Experiment gives Si (Fd-3m) a smallest direct gap of 3.4 eV (298 K, at Γ).
Task: estimate the DFT-PBE result for hexagonal diamond Si.
Answer: calculated direct band gap 0.996 eV

Task: estimate the HSEsol result for aktashite (Cu6Hg3As4S12) (-3% uniaxial strain along [0001], other dimensions held).
Answer: calculated direct band gap 1.373 eV

As measured, CaF2 (Fm-3m) has a smallest direct gap of 12.1 eV (far-UV reflectance).
Task: estimate the HSE06@PBE result for alpha-CaF2.
Answer: calculated direct band gap 9.790 eV

Q: What does HSE06@PBE give for HgZn5Se6 [Pm, No. 6] (+1% biaxial strain in the (001) plane)?
A: The calculated direct band gap is 1.585 eV.

Task: estimate the PBE0@PBE result for Os2Ge3 [P-4c2].
Answer: calculated direct band gap 2.017 eV

Q: What does HSE06@PBE give for SnSiO4 [Cmmm] (-0.5% uniaxial strain along [100])?
A: The calculated direct band gap is 3.709 eV.

Task: estimate the DFT-r2SCAN result for MgGa2PbO6 [R-3, No. 148] (at 3 GPa).
Answer: calculated direct band gap 2.563 eV

Task: estimate the HSE06@PBE result for Mg2CdZnO4 [P4/mmm, No. 123] (+2% biaxial strain in the (110) plane).
Answer: calculated direct band gap 3.553 eV